Simulation summary

Calculations on Y6WO12 (R-3, no. 148) ((11-20) plane strained biaxially by -1.5%) with optB88-vdW yield a calculated smallest direct gap of 3.148 eV.
Calculations on GaAl5P6 (Pmm2) with PBEsol+D3(BJ) yield a calculated smallest direct gap of 1.410 eV.
As measured, SnS2 (CdI2 type (C6), P-3m1) at ambient pressure has a smallest direct gap of 2.88 eV (direct transition, optical absorption). Calculations on 4H-SnS2 (under 4.5 GPa pressure) with HSE06+D3(BJ) yield a calculated smallest direct gap of 2.234 eV.
Calculations on PbSiGe6 (I-4, no. 82) with HSE06 (remark: doubtful) yield a calculated smallest direct gap of 0.210 eV.
Measurements on SrHfO3 (Pnma) find a band gap of 6.1 eV (film, spectroscopic ellipsometry). Calculations on SrHfO3 (R-3c) with r2SCAN-L yield a calculated smallest direct gap of 4.478 eV.
Calculations on CdPO2Cl (P21/m, no. 11) with HSE06 yield a calculated smallest direct gap of 3.409 eV.
In experiments on unstrained ZnO (adamantine, P63mc), the band gap is 3.3 eV (300 K). Calculations on wurtzite ZnO (P63mc, no. 186) (uniaxially strained by +2% along [11-20]) with mTASK yield a calculated smallest direct gap of 2.119 eV.
With LDA, we obtain for double perovskite Ba2LuSbO6 a calculated smallest direct gap of 3.528 eV.
With DD-RSH-CAM, we obtain for Ba2TiPdO6 (Fm-3m, no. 225) (keeping the Ba2ZrPdO6 lattice) a calculated smallest direct gap of 2.057 eV.
With HISS, we obtain for B2AsN (P-4m2, no. 115) ((001) plane strained biaxially by +0.5%) a calculated smallest direct gap of 1.233 eV, an energy relative to the unstrained cell of 0.707 meV/atom and a mean in-plane stress, positive in tension of 2.442 GPa.
With PBEsol, we obtain for Zn3PI3 (Pm, no. 6) (uniaxially strained by -2.4% along [100]) a calculated smallest direct gap of 1.968 eV.
With HSE06, we obtain for zinc-blende BeS (F-43m) (-0.5% biaxial strain in the (111) plane) a calculated smallest direct gap of 6.848 eV.
Calculations on Sc2InN3 (I4/mmm, no. 139) (under 5 GPa pressure) with r²SCAN yield a calculated smallest direct gap of 0.939 eV.
With HSE06, we obtain for SnSiS2Se2 (C2) a calculated smallest direct gap of 2.876 eV.
With sX-LDA, we obtain for Bi4As2S3 (P-3m1, no. 164) a calculated smallest direct gap of 0.836 eV and a hole mass (harmonic mean over directions) of 0.247 m_e.
As measured, unstrained ZnTiO3 (R-3) has a band gap of 3.1 eV. Calculations on LN-type ZnTiO3 ((0001) plane strained biaxially by +3%) with DD-r2SCANH yield a calculated smallest direct gap of 5.069 eV.
With HSE06, we obtain for AgGaSeTe (I212121, no. 24) (keeping the AgInSeTe lattice) a calculated smallest direct gap of 0.962 eV.
Calculations on PCl2Br (P1, no. 1) with rVV10 yield a calculated smallest direct gap of 2.263 eV.
With M11, we obtain for ZnZrO3 (Pnma, no. 62) a calculated smallest direct gap of 11.02 eV.
With HSE06, we obtain for Al7PAs5Sb (R3m, no. 160) a calculated smallest direct gap of 1.503 eV.
Calculations on Ga5AlP4As2 (P3m1, no. 156) with HSE06 yield a calculated smallest direct gap of 1.675 eV.
Calculations on CsRbSe (P42/mmc, no. 131) with PBEsol+SOC yield a calculated smallest direct gap of 1.693 eV.
Calculations on MgPb2SSe2 (Cmc21, no. 36) with HSE06 yield a calculated smallest direct gap of 1.879 eV.
Experiment gives P (black phosphorus, Cmce) at ambient pressure a band gap of 0.3 eV (bulk). With DD-r2SCANH, we obtain for P (R-3m, no. 166) (under 4 GPa pressure) a calculated smallest direct gap of 2.539 eV.
With HSE06, we obtain for Th2N2Se (P-3m1, no. 164) (+2% [1-100] uniaxial strain, lateral dimensions fixed) a calculated smallest direct gap of 2.439 eV.
Calculations on CdZn2S3 (P3m1, no. 156) (under 1.5 GPa pressure) with GW (G₀W₀@HSE06) yield a calculated smallest direct gap of 3.094 eV.
Calculations on WMo3S8 (P-6m2) with HSE06+D3(BJ) yield a calculated smallest direct gap of 2.119 eV.
With B1WC, we obtain for AlBN2 (R3m) a calculated smallest direct gap of 5.278 eV.
Calculations on CsZnAs (C2/m, no. 12) with ωB97X yield a calculated smallest direct gap of 5.559 eV.
With optB88-vdW, we obtain for ordered BeZnTe0.5Se1.5 (Pm, no. 6) ((100) plane strained biaxially by -1%) a calculated smallest direct gap of 1.269 eV.
With r²SCAN, we obtain for MgV2S6 (C2/m, no. 12) ((001) plane strained biaxially by +3%) a calculated smallest direct gap of 0.906 eV.
With HISS+SOC, we obtain for Cs2NaRhCl6 (Fm-3m, no. 225) a calculated smallest direct gap of 3.882 eV.